Calculated properties

- CdTiN2 [R-3m], +1.6% biaxial strain in the (0001) plane: PBE calculated Eg (direct) 1.104 eV
- ordered Mo0.5W0.5S2 [C2/m]: PBE+D3(BJ) calculated Eg (direct) 1.555 eV [experiment: Mo0.5W0.5S2 (alloy, P63/mmc): smallest direct gap 1.85 eV (photoluminescence)]
- SrPbTi2O6 [P4/mmm]: RPBE calculated Eg (direct) 1.544 eV
- ZrNCl, sheet, -1.2% biaxial strain in its plane: revPBE calculated Eg (direct) 1.983 eV
- In2AlP3 [I-4m2], on the lattice of In2AlAs3: HSE03 calculated Eg (direct) 1.031 eV
- GaAlN2 [P3m1]: HSE06 calculated Eg (direct) 4.006 eV
- Li2ZnTiH8 [P-1], +3% uniaxial strain along [001]: PBEsol calculated Eg (direct) 1.142 eV
- SiO2 [C2/c], -0.8% uniaxial strain along [001]: HSE06@PBE calculated Eg (direct) 7.534 eV [experiment: unstrained SiO2 (P42/mnm): optical gap 8.75 eV (single crystal, 290 K, optical absorption threshold)]